Simulation summary

With r2SCAN, we obtain for InZrSeS (R3m) a lattice constant a of 3.656 Å, a lattice constant c of 25.64 Å, a density of 5.323 g/cm³ and a mean distance to the nearest neighbour of 2.796 Å. With r2SCAN, we obtain for In3Na3SeS5 (P31m) (at 0.5 gigapascals) a volume of 21.4 Å³ per atom. With HSE06, we obtain for ordered In0.25Ga0.5Al0.25P (P3m1) a lowest optical phonon at the zone centre (negative if imaginary) of 55.50 cm⁻¹. Calculations on W2PtCoP4 (P-3m1) with HISS+SOC yield a volume of 13.7 Å³ per atom. With r2SCAN+D4, we obtain for ordered Mg0.5Cd0.25Zn0.25Se (P-4m2) (remark: without LO-TO splitting) a highest zone-center phonon frequency of 337 cm⁻¹. With optB88-vdW, we obtain for Al4GeO8 (C2/m) a mean electron effective mass of 0.43 electron masses. With HSE06, we obtain for Cu3Pd2Ba (P6/mmm) (in the unit cell of BaNi2Cu3) a computed band gap of 0.00 eV. With PET-OMat-S (machine-learned potential), we obtain for ZnNiHfMg (F-43m) (in the unit cell of MgHfPtZn) a lowest optical phonon at the zone centre (negative if imaginary) of 91.00 cm⁻¹. With LDA, we obtain for Al3ScZn2O8 (R-3m) a formation energy of -3.00 eV per atom. Calculations on NaTlTeBr4Cl2 (C2) (in the unit cell of KNaTeBr4Cl2) with HSE12 (remark: without LO-TO splitting) yield a highest zone-center phonon frequency of 254 cm⁻¹. With PET-OMAD-S+D3(BJ) (machine-learned potential), we obtain for ordered ZnGe0.5Si0.5P2 (I-4) a formation energy of -0.23 eV per atom. With PBEsol, we obtain for Al4N3Sb (Pm) a formation energy of -0.73 eV per atom. With PBEsol, we obtain for α-Ga2O3 (R-3c) (+1.5% uniaxial strain along [1-100]) a static dielectric constant of 15.4. In experiments on Ga2O3 (alpha, corundum, R-3c), the static permittivity is 18.01 (film, along c, 300 K, infrared ellipsometry with LST relation). With PBEsol, we obtain for CaCuTeF (P4/nmm) a computed smallest direct gap of 1.762 eV. Calculations on NiIr5 (P4/mmm) ((110)-plane biaxial strain: -2%) with PBEsol (remark: without LO-TO splitting) yield a highest zone-center phonon frequency of 277 cm⁻¹. With MACE-MPA-0 (machine-learned potential), we obtain for Ir3RuSr8 (Pm-3m) a volume of 33.1 Å³ per atom. Calculations on Tl2LiIrCl6 (I4/m) with LDA yield a hole mass (harmonic mean over directions) of 1.530 m_e. Calculations on InHgSe (P-6m2) with r2SCAN (remark: doubtful) yield a hole mass (harmonic mean over directions) of 0.234 m_e. With r2SCAN, we obtain for rock-salt CaO (Fm-3m) (+1.6% biaxial strain in the (111) plane) a static dielectric constant of 15.0. In experiments on unstrained CaO (Fm-3m), the static permittivity is 11.8 (ceramic, at 1 MHz). With PBEsol, we obtain for Ga3GeCN3 (Pm) a lowest optical phonon at the zone centre (negative if imaginary) of 137.3 cm⁻¹, a mean electronic relative permittivity of 6.405 and a long-wavelength refractive index (mean over directions) of 2.531. Calculations on ZnMg5O6 (P4/mmm) ((001)-plane biaxial strain: +1%) with HSE06 yield a computed band gap of 4.69 eV. With PET-OMat-S (machine-learned potential), we obtain for ordered PbGe0.5Sn0.5 (P3m1) (-2.4% biaxial (0001) strain at constant perpendicular cell length) a lowest optical phonon at the zone centre (negative if imaginary) of 10.87 cm⁻¹. With vdW-DF-cx, we obtain for Hf2ZrTiN4 (Pmmm) (remark: doubtful: it includes the strain energy of another functional's geometry) a formation energy of -2.16 eV per atom. Calculations on RuLa2Ba (R3m) with PBEsol yield a lowest optical phonon at the zone centre (negative if imaginary) of 27.70 cm⁻¹. Calculations on GaRh2YBC (Fmm2) with PBEsol+DMFT yield a largest lasting moment of a d shell in the paramagnet of 0.055 μB, a largest instantaneous moment of a d shell of 1.208 μB and a mass enhancement of the quasiparticles of 1.095. Calculations on Rb2ZnH4 (I4/mmm) with r2SCAN yield a formation energy of -0.17 eV per atom. Calculations on GaCuMg2Se4 (I-42m) with PBEsol yield an elastic constant C13 of 48.84 GPa, an elastic constant C33 of 77.94 GPa, an elastic constant C44 of 25.22 GPa, a Poisson's ratio (Hill average) of 0.345, a longitudinal speed of sound in a polycrystal of 4.398 km/s and a transverse speed of sound in a polycrystal of 2.138 km/s. Calculations on Sn2Sr3O7 (Cmmm) with PBEsol yield a hole mass (harmonic mean over directions) of 1.057 m_e. With PBEsol, we obtain for Bi2Mg4O (I4/mmm) a formation energy of -0.91 eV per atom. With PBEsol+DMFT, we obtain for Pt3Mn6WMo2 (C2/m) a largest lasting moment of a d shell in the paramagnet of 1.140 μB, a largest instantaneous moment of a d shell of 2.310 μB and a mass enhancement of the quasiparticles of 2.394. With RS-DDH, we obtain for CuCs5O2Te (P4/mmm) a computed band gap of 2.88 eV. Calculations on BaLaAgS3 (Cmcm) (+3% uniaxial strain along [001], other dimensions held) with MACE-MPA-0 (machine-learned potential) (remark: without LO-TO splitting) yield a highest zone-center phonon frequency of 250 cm⁻¹.